Simulation summary

Within DFT (r2SCAN), magnesium orthogermanate in No. 74 is found to have a heat of formation of -2.5 eV per atom.

Within r²SCAN+rVV10, Bi3PtTe in No. 11 is found to have a Te 5s electron count per atom (filled states) of 1.9, a mean energy of the filled tellurium 5s states measured from the Fermi level of -10.98 eV, a Te 5p electron count per atom (filled states) of 4.3 and a mean energy of the filled tellurium 5p states measured from the Fermi level of -2.50 eV.

Within DFT (r2SCAN), AlY6Zn5 in No. 65 is found to have a heat of formation of -0.4 eV per atom.

I6InRb2Ti in No. 2 was studied in r²SCAN+U+rVV10 shifted to the HSE06 gap, where its theoretical absorption edge offset above E_g equals 0.00 eV, its lowest photon energy with direct absorption coefficient α_dir ≥ 10 μm⁻¹ equals 2.54 eV, its optical absorption coefficient for vertical transitions at a wavelength of 589 nm equals 8.6 per μm and its theoretical maximum power conversion efficiency of a 0.5 μm thick solar cell from direct absorption equals 28.5 %.

AcAl2 in P6/mmm was studied in DFT (r2SCAN), where its theoretical band gap E_g equals 0.0 eV.

RbGeBr2F in P21/m was studied in r²SCAN+rVV10, where its electric field gradient V_zz at F equals 11.5 ×10²¹ V/m² and its F quadrupolar asymmetry parameter η_Q equals 0.02.

In2STi6 in No. 189 was studied in DFT (r2SCAN), where its d ln μ/d ln V of the magnetic moment μ equals 3.62 and its bulk modulus equals 116 GPa.

Within DFT (r2SCAN), As4HfPd4Ti2 in No. 6 is found to have a ρλ along the worst axis of 272 ×10⁻¹⁶ Ω m².

Sr8Rh2P in C2/m was studied in DFT (r2SCAN), where its Rh 4d electron count per atom (filled states) equals 9.1, its mean energy of the filled rhodium 4d states measured from the Fermi level equals -1.49 eV, its P 3p electron count per atom (filled states) equals 4.9 and its mean energy of the filled phosphorus 3p states measured from the Fermi level equals -2.19 eV.

Pd2Te6Ti in No. 12 was studied in r²SCAN+rVV10, where its C_abs/V of a small sphere in water (400–700 nm) equals 15 μm²/μm³ and its C_abs/V of a small sphere in water (700–1350 nm) equals 5.1 μm²/μm³.

Within r²SCAN+rVV10, AsCaSbSrZn in No. 36 is found to have an effective mass of electrons of 0.62 m_e.

Within DFT (r2SCAN), Ca2Cu6Sb5 in No. 139 is found to have an average interband contribution to Im(ε) in the 800–2500 nm range of 16.

Br6I2NpRb in No. 2 was studied in r²SCAN+rVV10, where its I 5p-band center vs. VBM (occupied states) equals -1.49 eV, its Br 4p electron count per atom (filled states) equals 5.2 and its Br 4p-band center vs. VBM (occupied states) equals -1.90 eV.

B2F10HPr in No. 11 was studied in DFT (r2SCAN), where its mean atoms-in-molecules (AIM) basin volume for Pr equals 16.0 Å^3, its mean atoms-in-molecules (AIM) basin volume for B equals 1.0 Å^3, its mean atoms-in-molecules (AIM) basin volume for H equals 0.9 Å^3 and its mean atoms-in-molecules (AIM) basin volume for F equals 15.2 Å^3.

F6LaPd in No. 225 was studied in DFT (r2SCAN), where its DOS effective mass m_d* of the conduction band equals 1.3 m_e, its 300 K effective density of conduction-band states N_C equals 3.7e+19 per cm³, its CB1–CB2 separation within the CBM spin channel equals 0.50 eV, its hole effective mass equals 1.4 m_e, its m_h* (DOS) equals 4.3 m_e and its effective valence band density of states (300 K) equals 2.2e+20 per cm³.

Within DFT (r2SCAN), Al8GaZn2 in No. 12 is found to have a Zn–Al nearest-neighbor distance of 2.77 Å, a minimum Al–Al interatomic distance of 2.79 Å and a Ga–Al nearest-neighbor distance of 2.82 Å.

Ir8Zn in No. 139 was studied in DFT (r2SCAN), where its shear modulus of elasticity equals 173 GPa, its Young's modulus equals 441 GPa, its Poisson coefficient equals 0.28, its density ρ equals 20.8 g cm⁻³, its bulk modulus equals 329 GPa and its A^U equals 0.10.

Within DFT (r2SCAN), Al2AuPd2 in No. 127 is found to have an average interband contribution to Im(ε) in the 800–2500 nm range of 25.

Within DFT (r2SCAN), Li2C2O4 in P21/c is found to have a C–O nearest-neighbor distance of 1.25 Å and a Li–O nearest-neighbor distance of 1.94 Å.

Within r²SCAN+rVV10, C17H10F6N2NiOS2 in P-1 is found to have a magnitude of e²qQ/h at the O site of 10.9 MHz and a highest pure quadrupole resonance frequency of oxygen of 3.27 MHz.

NpRb3Se4 in No. 13 was studied in r²SCAN+rVV10, where its DOS effective mass m_d* of the conduction band equals 4.3 m_e, its 300 K effective density of conduction-band states N_C equals 2.2e+20 per cm³, its CB1–CB2 separation within the CBM spin channel equals 0.07 eV, its hole effective mass equals 5.2 m_e, its m_h* (DOS) equals 8.6 m_e and its effective valence band density of states (300 K) equals 6.4e+20 per cm³.

Within DFT (r2SCAN), AuKO8S2 in No. 2 is found to have an O 2p electron count per atom (filled states) of 4.8 and an O 2p-band center vs. VBM (occupied states) of -3.12 eV.

NaCuZrSe2S in Cmcm was studied in DFT (r2SCAN), where its effective mass of electrons equals 0.61 m_e.

Within DFT (r2SCAN), Ti3SbN in Cmcm is found to have a C_abs/V of a small sphere in water (400–700 nm) of 17 μm²/μm³ and a C_abs/V of a small sphere in water (700–1350 nm) of 5.3 μm²/μm³.

In the lab, ClCs6Ho21S34 (C2/m) shows a volume of 27.30 Å³/atom (293 K, diffraction). ClCs6Ho21S34 in No. 12 was studied in r²SCAN+rVV10, where its volume equals 27 Å3/atom.

Within DFT (r2SCAN), Y3Zn2Al in P4/mmm is found to have a density of states at the Fermi level of 0.72 per eV per atom.

Within DFT (r2SCAN), Sr2Rh3IrSb4 in P-4m2 is found to have a 4d-projected local density of states at the Fermi level per eV per strontium atom of 0.33, a 4d-projected local density of states at the Fermi level per eV per rhodium atom of 0.51, a 5d-projected local density of states at the Fermi level per eV per iridium atom of 0.69, a 5s-projected local density of states at the Fermi level per eV per antimony atom of 0.044 and a 5p-projected local density of states at the Fermi level per eV per antimony atom of 0.32.

Rb2Ce2CdSe6 in C2/m was studied in r²SCAN+rVV10, where its heat of formation equals -1.5 eV per atom.

Within DFT (r2SCAN), C2SiTa4Zn in No. 187 is found to have a 5d-projected local density of states at the Fermi level per eV per tantalum atom of 0.51, a 3d-projected local density of states at the Fermi level per eV per zinc atom of 0.018, a 3p-projected local density of states at the Fermi level per eV per silicon atom of 0.43 and a 2p-projected local density of states at the Fermi level per eV per carbon atom of 0.051.

Within DFT (r2SCAN), MoZr in No. 74 is found to have an average interband contribution to Im(ε) in the 800–2500 nm range of 40.

Within DFT (r2SCAN), Au2Bi2Pd3 in No. 12 is found to have an average interband contribution to Im(ε) in the 800–2500 nm range of 35.

Pt3In2As in Cmcm was studied in DFT (r2SCAN), where its plasma frequency ω_p equals 4.90 eV, its rms band velocity at the Fermi level equals 7.14 ×10⁵ m/s, its electrical resistivity times electron MFP equals 15.8 ×10⁻¹⁶ Ω m², its ħω_p,min equals 4.61 eV, its largest principal plasma frequency equals 5.04 eV and its ρ_0λ along the best axis equals 14.7 ×10⁻¹⁶ Ω m².